Simulation summary

(001) Ge₂Si₃ surface (C2/m), 16.0-Å-thick slab passivated with hydrogen
functional: PBE
electron affinity: 3.8 eV

1T-TaS₂, 2D sheet, 4-layer
functional: rev-vdW-DF2
work function: 5.3 eV
experiment: TaS2 (P-3m1): work function = 5.2 eV

CuAu-ordered Ga₂PAs, neutral Ga vacancy (V_Ga), 32-atom host supercell, chemical potentials taken from the elemental phases
functional: PBEsol
energy of formation: 3.7 eV

CoCuSi₂, slab model of the (010) surface, with a thickness of about 11 Å, orientation given in the ordered crystal's own axes
functional: PBEsol
length of lattice vector a: 3.325 Å
lattice parameter b: 5.180 Å
mean nearest-neighbor separation: 2.283 Å
vertical distance between the top and bottom atoms: 10.01 Å

TiNbO₄ (Imm2)
functional: r2SCAN
remark: doubtful
density of states N(E) averaged over approximately E_F ± 0.4 eV: 0.512 states/eV per atom

FeCo2Si (Fm-3m)
functional: PBEsol
remark: doubtful
density of states N(E) averaged over approximately E_F ± 0.2 eV: 0.873 states/eV per atom
spin polarization ratio near the Fermi energy: -57.20 %

LaY2Se3 (Immm)
functional: PET-OMAD-S (machine-learned potential)
polycrystalline transverse sound velocity: 1.988 km s⁻¹
Debye temperature from elastic constants: 229.4 K

Hg₆ZnSeTe₆ (R3m), P at the Te position (P_Te) (site 3 of 6), doped with 16.7% phosphorus
functional: PBE
length of lattice vector a: 4.502 Å
average nearest-neighbor distance at the 4-coordinate dopant site: 2.583 Å
atomic volume change ΔΩ/Ω_0: -4.979 %

Al5PAs3Sb (R3m)
functional: PBE
remark: doubtful
average high-frequency dielectric constant: 9.966
directionally averaged long-wavelength refractive index: 3.157

(11-20) NiCuAl₃ surface (P3m1), 4.1 Å slab
functional: MACE-MPA-0 (machine-learned potential)
E_surf: 1.3 J m-2

(11-20) CdBe₄S₃Se₂ surface (R3m), 5.4 Å slab
functional: r2SCAN
ionization potential (IP): 6.4 eV

CaZn2Sb2 (P-3m1)
functional: PET-OMat-S (machine-learned potential)
volume per atom: 26 Å^3/atom
experiment: volume = 25.50 Å³/atom (diffraction)

NbW3 (Fm-3m)
functional: AM05
bulk elastic modulus: 291 GPa

(11-20) Al₃InAsSb₃ surface (R3m), 8.7 Å slab
functional: PBEsol
theoretical band gap: 0.5 eV

zabuyelite (Li2CO3) (C2/c), neutral Li vacancy, 36-atom cell, from the pure elements
functional: MACE-MPA-0 (machine-learned potential)
energy of formation: 3.9 eV

(010) As₂Sb₂S₃Te₃ surface (C2/m), 4.0 Å slab
functional: PBE
ionization potential (IP): 5.3 eV

ScAlO₃ (R3c)
functional: LDA
remark: doubtful
conduction-band effective mass: 2.61 m₀

FeB, slab model of the (001) surface, approximately 8 Å thick, with Mn on the outermost Fe sites
functional: PBEsol
density of states N(E) averaged over approximately E_F ± 0.2 eV: 0.655 states/eV per atom
spin polarization ratio near the Fermi energy: -45.88 %
maximum site-projected spin moment: 2.616 μB

InGa₂Al₂N₅ (Cm), neutral N vacancy (V_N) (next to 3 Ga and 1 In), 30-atom supercell
functional: WC
remark: doubtful
theoretical largest energy gap near the Fermi level: 0.906 eV

(11-20) InGaAlP₃ surface (P3m1), 4.0 Å slab
functional: HSE06@PBE
ionization potential (IP): 6.2 eV

TiW4 (C2/m), (100) surface, 19.2 Å film
functional: PBEsol
E_surf: 3.7 J m-2

Ni₂Zn₃Si (Fd-3m), neutral Ni vacancy (V_Ni), 24-atom supercell
functional: PBE
mean outward relaxation of the nearest neighbours around the defect: -0.035 Å
maximum displacement of a host atom from its unrelaxed position: 0.060 Å

(001) face-centered cubic Ag surface, 8.1 Å slab
functional: WC
theoretical band gap: 0.0 eV
experiment: bulk Ag (Fm-3m): band gap = 0 eV (a metal, no gap)

AuHO₂ (Pmn2₁), 2D sheet, 3-layer
functional: rVV10
remark: doubtful
electron affinity: 5.6 eV

WMo3C4 (Imm2), (100) surface, 7.2 Å film
functional: PBEsol
work function: 4.4 eV

CrFeO₃ (R-3), neutral Fe-on-Cr antisite (Fe_Cr), 40-atom supercell
functional: r2SCAN
mean outward relaxation of the nearest neighbours around the defect: 0.025 Å
maximum displacement of a host atom from its unrelaxed position: 0.028 Å

Cu₂InGaO₄ (P-3m1)
functional: PBEsol
arithmetic mean of the Voigt and Reuss shear moduli: 43.62 GPa
Young's modulus (Voigt–Reuss–Hill average): 119.0 GPa
elastic constant C11: 188.3 GPa
elastic constant C12: 86.33 GPa
elastic constant C13: 110.6 GPa

MgZn2S2Se (P3m1), neutral Mg interstitial, under +1.5% of biaxial strain in the (0001) plane (on the ordered crystal's own axes), 24-atom cell
functional: HSE06@PBE
theoretical largest energy gap near the Fermi level: 1.035 eV
theoretical HOMO-LUMO gap: 0.646 eV

CsRbSnI₆ (F-43m)
functional: r2SCAN
volume per atom: 45 Å^3/atom

MgZnSSe (Pmm2)
functional: PBE
length of lattice vector a: 4.020 Å
lattice parameter b: 4.056 Å
c-axis lattice parameter: 5.729 Å

ScNi₂ (Fd-3m)
functional: AM05
density of states N(E) averaged over approximately E_F ± 0.4 eV: 0.789 states/eV per atom

(111) YSn₃ surface (Pm-3m), 5.3 Å slab
functional: PBEsol
remark: doubtful
density of states N(E) averaged over approximately E_F ± 0.2 eV: 0.507 states/eV per atom